{"compound": "HgS", "space_group": "Pnma", "observed": "HgS (hexagonal, P3121): band gap 2.0 eV (300 K)", "method": "hybrid DFT (HSE06)", "computed band gap [eV]": 2.4}
{"compound": "Cd4In6Sb12Te", "space_group": "I-43m", "method": "DFT (r2SCAN)", "computed band gap [eV]": 1.1}
{"compound": "F32V15", "space_group": "P-1", "method": "hybrid DFT (HSE06)", "computed band gap [eV]": 0.2}
{"compound": "CaCdHf2O6", "space_group": "R3", "method": "hybrid DFT (HSE06)", "computed band gap [eV]": 5.3}
{"compound": "AlW(BO3)2", "space_group": "R-3", "method": "r²SCAN+U", "computed band gap [eV]": 4.3}
{"compound": "TlYS2", "space_group": "P63/mmc", "method": "hybrid DFT (HSE06)", "computed band gap [eV]": 2.1}
{"compound": "AlN", "space_group": "R-3c", "observed": "AlN (phase not stated): band gap 6.28 eV (5 K, direct, optical absorption)", "method": "GW (G0W0@r²SCAN)", "computed band gap [eV]": 3.8}
{"compound": "BaTeF6", "space_group": "Cm", "method": "r²SCAN+rVV10", "computed band gap [eV]": 5.1}
{"compound": "MnN", "space_group": "P63mc", "method": "hybrid DFT (HSE06)", "computed band gap [eV]": 0.0}
{"compound": "Fe3Rh", "space_group": "Fm-3m", "method": "revTPSS", "computed band gap [eV]": 0.0}
{"compound": "cubic perovskite EuO3Ti", "method": "hybrid DFT (HSE06)", "computed band gap [eV]": 0.6}
{"compound": "LaBeSi", "space_group": "P63/mmc", "method": "DFT (r2SCAN)", "computed band gap [eV]": 0.0}
{"compound": "Ag2Ga2S3Te", "space_group": "C2", "method": "hybrid DFT (HSE06)", "computed band gap [eV]": 1.9}
{"compound": "AgAl3Sb2Te2", "space_group": "Pmc21", "method": "hybrid DFT (HSE06)", "computed band gap [eV]": 1.6}
{"compound": "AsGe5HgSbSi2", "space_group": "Imm2", "method": "hybrid DFT (HSE06)", "computed band gap [eV]": 0.0}
{"compound": "F2Ge", "space_group": "P212121", "method": "hybrid DFT (HSE06)", "computed band gap [eV]": 5.2}
{"compound": "CaFeN", "space_group": "P4/mmm", "method": "hybrid DFT (HSE06)", "computed band gap [eV]": 0.0}
{"compound": "CHfLuN", "space_group": "P4/mmm", "method": "hybrid DFT (HSE06)", "computed band gap [eV]": 0.0}
{"compound": "Mg8O12V3Yb", "space_group": "P-3m1", "method": "r²SCAN+U", "computed band gap [eV]": 0.3}
{"compound": "BiCsSn", "space_group": "P3m1", "method": "hybrid DFT (HSE06)", "computed band gap [eV]": 0.2}
{"compound": "ScPSe4", "space_group": "C2/m", "method": "HSEsol", "computed band gap [eV]": 1.5}
{"compound": "γ-B3BiO6", "observed": "B3BiO6 (C2): band gap 4.55 eV (single crystal)", "method": "hybrid DFT (HSE06)", "computed band gap [eV]": 4.9}
{"compound": "Mg2O8W3", "space_group": "P63mc", "method": "hybrid DFT (HSE06)", "computed band gap [eV]": 3.1}
{"compound": "kesterite Ag2CdSe4Sn", "method": "hybrid DFT (HSE06)", "computed band gap [eV]": 0.9}